First-principles data

| Compound | Symmetry | System | Theory | Remark | Magnetic moment [μB per atom] | experiment |
|---|---|---|---|---|---|---|
| MoReSe3Te | P3m1 | - | r2SCAN | - | 0.14 | - |
| Fe5Ni | Cmmm | +1.5% (001) biaxial strain, out-of-plane dimension fixed | PBE | - | 2.31 | - |
| SnVS3Se | P3m1 | at p = 6 GPa | r²SCAN+rVV10 | - | 0.15 | - |
| Sb2TiAlO6 | Pmm2 | at 7.5 GPa | r2SCAN | - | 0.08 | - |
| Ge2VSbTe5 | P3m1 | -2.25% (0001) biaxial strain | SCAN | - | 0.24 | - |
| ScVZn2 | P4/mmm | in the ferromagnetic phase | PBEsol | - | 0.39 | - |
| Sr2MoMnO6 | P4/mmm | - | SCAN | doubtful | 0.24 | - |
| VRuNb2O8 | Immm | +2% biaxial strain in the (001) plane, other dimensions held | PBEsol | doubtful | 0.05 | - |
| layered LiNiO2 | R-3m | +3.6% (0001) biaxial strain, out-of-plane dimension fixed | PBEsol | - | 0.25 | - |
| α-Fe | - | - | AM05 | - | 2.12 | saturation moment per atom = 2.22 μB (magnetization) |
| RuFeCTe | Pmn21 | - | PBEsol | not the ground state | 0.32 | - |
| PrLuAgZn | P4mm | - | r2SCAN | doubtful | 0.67 | - |
| orthorhombic perovskite LaCrO3 | - | - | r2SCAN | - | 0.00 | - |
| Li2VO3 | Cc | AFM, alternating (001) planes | r²SCANh | - | 0.00 | - |
| W2IrCo5 | Amm2 | - | PBEsol | - | 0.18 | - |
| Co2Pt3PdNi2 | Pmm2 | -3% (100) biaxial strain | optB88-vdW | - | 0.81 | - |
| MnRuCo2Sn2 | P-3m1 | - | PBEsol | - | 0.87 | - |
| Co3Ni | P2/m | - | r2SCAN | - | 1.47 | - |
| calcite-type FeCO3 | - | +1.6% (0001) biaxial strain, out-of-plane dimension fixed | LDA | - | 0.80 | - |
| Mn3GeO4 | Cm | - | rev-vdW-DF2 | - | 1.64 | - |
| Sc2RuAlO6 | I4/m | - | PBE | - | 0.10 | - |
| CrNiO3 | R-3 | - | PBE+U | - | 0.80 | - |
| Ba4Co3F14 | P-62m | - | r2SCAN | - | 0.14 | - |
| cubic double perovskite Ba2FeMoO6 | - | - | HSE06 | doubtful | 0.40 | saturation moment per atom = 0.372 μB (polycrystal, 10 K, SQUID magnetometry) |
| RbTiSSe | Pmm2 | on the lattice of KTiSSe | PBE | - | 0.25 | - |
| Li2VMo2O8 | P1 | - | r2SCAN | - | 0.23 | - |
| Bi3MnNbO9 | P2_1 | - | PBE+U | - | 0.21 | - |
| Fe3GaBi | R-3m | +1.6% (0001) biaxial strain, out-of-plane dimension fixed | PBEsol | - | 1.30 | - |
| TiVO4 | I4_1md | - | revPBE | - | 0.17 | - |
| VCr2AlO6 | R3 | -1% (0001) biaxial strain | r²SCAN+rVV10 | not the ground state | 0.80 | - |
| AgCd2FeTe4 | Cm | +3% (001) biaxial strain | PBE | - | 0.51 | - |
| cubic LaCoO3 | - | at p = 3 GPa | PBE | - | 0.27 | LaCoO3 (phase not stated): saturation moment per atom = 0.14 μB (film, 10 K, epitaxially strained on LSAT(111)) |